compound  space group  system  functional  remark  result  measured
MnAg$_{3}$S$_{4}$  I$\bar{4}$2m, no. 121  -  PBEsol+DMFT  -  largest paramagnetic-state d-shell local moment at long times 2.038 Bohr magnetons; maximum short-time (τ = 0) d-shell moment 2.635 Bohr magnetons  -
LaSeF  P$\bar{6}$m2, no. 187  -  LDA  -  bulk modulus K 96 GPa  -
TiVGe$_{4}$  F222, no. 22  -  HISS  -  density of electronic states g(E) within roughly 0.2 eV on either side of the Fermi level 0.278 states/eV per atom  -
BaLaTe$_{2}$  R$\bar{3}$m, no. 166  +1% biaxial strain in the (0001) plane  HSE06  -  lowest optical phonon frequency at Γ (imaginary shown as negative) 82.61 cm-1  -
NaLiAu2F8  C2/m  +3.6% biaxial strain in the (001) plane, other dimensions held  G0W0+BSE  -  binding energy of the first direct exciton 4.862 eV  -
AgSnGaF6  P3  -1.5% biaxial strain in the (0001) plane  BEEF-vdW  -  elastic strain energy 2.203 meV per atom; mean in-plane normal stress in the tension-positive convention -1.173 GPa  -
Pt$_{4}$NbW$_{3}$  I4/mmm, no. 139  -  PET-MAD-S 1.6 (machine-learned potential)  -  ΔE$_{f}$ -0.3 eV per atom  -
ordered In$_{0.5}$Al$_{0.5}$P  P3m1, no. 156  -0.75% uniaxial strain along [0001]  GGA-PBEsol  -  calculated bandgap energy 1.4 eV  In0.5Al0.5P (alloy, F-43m): smallest direct gap 2.69 eV (film, 5 K)
ordered In$_{0.2}$Al$_{0.8}$Sb$_{0.8}$As$_{0.2}$  Cm, no. 8  -  GGA-PBEsol  -  bulk modulus K 54 GPa  -
Sc$_{4}$SiSeS$_{2}$  P2/m, no. 10  -  GGA-PBEsol  without LO-TO splitting  highest Γ-point phonon frequency 368 cm-1  -
BiSb  R3m, no. 160  -  GGA-PBEsol  -  maximum zone-centre vibrational frequency of the computational cell 121.7 cm-1; ΔE$_{mix}$ vs. R$\bar{3}$m Bi and R$\bar{3}$m Sb -3.952 meV per atom  -
Co$_{2}$Sn$_{3}$Pb  Fmm2, no. 42  at 2 GPa  PET-OMat-S (machine-learned potential)  -  volume 19 Å³/atom  -
Ag$_{2}$CuSiSSe$_{3}$  Cm, no. 8  on the lattice of Ag2CdSiSSe3  GGA-PBEsol  -  density of electronic states g(E) within roughly 0.2 eV on either side of the Fermi level 0.737 states/eV per atom  -
YCo$_{3}$B$_{2}$  P6/mmm, no. 191  -  HSEsol  -  calculated bandgap energy 0.0 eV  band gap 0 eV (a metal, no gap)
WPt3S8  P-3m1  -  SCAN+rVV10  -  density of electronic states g(E) within roughly 0.4 eV on either side of the Fermi level 0.118 states/eV per atom  -
GaAl$_{2}$P$_{2}$Sb  I$\bar{4}$m2, no. 119  -  vdW-DF-cx  -  calculated bandgap energy 1.0 eV  -
SnZnSe$_{2}$  Pmmn, no. 59  -  rVV10  -  ΔE$_{f}$ -0.4 eV per atom  -
LaAg$_{3}$Au  Imm2, no. 44  -  HSE06  -  density of electronic states g(E) within roughly 0.4 eV on either side of the Fermi level 0.375 states/eV per atom; maximum zone-centre vibrational frequency of the computational cell 183.9 cm-1  -
Sr$_{2}$PdPtGe$_{6}$  Amm2, no. 38  -  GGA-PBEsol  -  density of electronic states g(E) within roughly 0.2 eV on either side of the Fermi level 0.359 states/eV per atom; G$_{Hill}$ 32.01 GPa; E$_{VRH}$ 85.43 GPa; Voigt-Reuss-Hill Poisson ratio ν$_{VRH}$ 0.334; v$_{L}$ (polycrystal) 4.144 km s⁻¹; S-wave velocity of the polycrystalline material 2.067 km s⁻¹  -
Co$_{2}$PtNi  I4/mmm, no. 139  -3% biaxial strain in the (100) plane, other dimensions held  PET-OMat-S (machine-learned potential)  -  lowest optical phonon frequency at Γ (imaginary shown as negative) 182.3 cm-1  -
VWCN  Pmn2$_{1}$, no. 31  -  PBEsol+DMFT  -  largest paramagnetic-state d-shell local moment at long times 0.000 Bohr magnetons; maximum short-time (τ = 0) d-shell moment 1.708 Bohr magnetons; mass enhancement factor 1.127  -
SnSi$_{5}$  I$\bar{4}$m2, no. 119  -1.5% uniaxial strain along [001]  WC  -  volume 22 Å³/atom  -
V3ZnC2  P63/mmc  -  PET-MAD-S 1.6 (machine-learned potential)  -  C$_{44}$ 114.0 GPa; Voigt-Reuss-Hill Poisson ratio ν$_{VRH}$ 0.190; v$_{L}$ (polycrystal) 7.352 km s⁻¹; S-wave velocity of the polycrystalline material 4.548 km s⁻¹; elastic Debye temperature θ$_{D}$ 674.9 K  -
CaPb4Se2S3  C2/m  -  GGA-PBEsol  doubtful  ε$_{s}$ 73  -